We ran r2SCAN on ordered BeGe0.5Si0.5N2 (Pc, monoclinic) and found that its G is 171 GPa and its Young modulus is 409 GPa.
When Ca2InN (Cmcm) is calculated with r2SCAN, the net magnetization is 0.00 μ_B/atom.
When Cs2F7Pa (C2/c, monoclinic) is calculated with r2SCAN, the E_f is -3.77 eV per atom.
When NiAs-type SbTi is calculated with r2SCAN (remark: the magnetic order is undecided), the maximum on-site magnetic moment is 0.31 μ_B, the magnetization is 0.00 T, the magnitude of the spin polarisation P at the Fermi energy is 0.00 % and the energy by which FM order is favored over the best competing order is -2 meV per magnetic atom.
We ran HSE06 on GdO4V (I4_1/amd, tetragonal) and found that its calculated electronic band gap is 4.52 eV.
We ran PBEsol on the Al12Fe7(1-11) surface (P-1, triclinic) and found that its surface formation energy is 2.08 J/m².
We ran r2SCAN on ordered Sb2Te1.5Se1.5 (Cm, monoclinic) and found that its cell volume per atom is 31.4 A^3/atom.
When Ba3C2Ni7 (R-3m, rhombohedral) is calculated with r2SCAN, the E_f is 0.13 eV per atom.
When LaSnZn (P6_3/mmc, hexagonal) is calculated with r2SCAN, the net magnetization is 0.00 μ_B/atom.
When the Pt6Si5(10-1) surface (P2_1/m, monoclinic) is calculated with r2SCAN, the surface formation energy is 1.67 J/m².
When the Al2Si4Ta3(001) surface (C2, monoclinic) is calculated with r2SCAN, the E_vac − EF is 4.09 eV.
We ran r2SCAN on Na2O3Zn2 (P4_32_12, tetragonal) and found that its net magnetization is 0.00 μ_B/atom.
When CaIrO3-type Al2O3 (Cmcm, orthorhombic) is calculated with r2SCAN, the cell volume per atom is 8.2 A^3/atom. Experiment gives Al2O3 (R-3c) a volume of 8.50 Å³/atom (diffraction).
We ran HSE06 on β-AgVO3 (Cm) and found that its calculated Eg^dir is 2.87 eV.
We ran HSE06 on AlErO3 (Pnma, orthorhombic) (remark: 4f levels left out) and found that its calculated electronic band gap is 7.77 eV.
When SnTe (Pnma, orthorhombic) is calculated with r²SCAN+rVV10, the cell volume per atom is 32.4 A^3/atom. Measurements on SnTe (Fm-3m) find a volume of 31.55 Å³/atom (diffraction).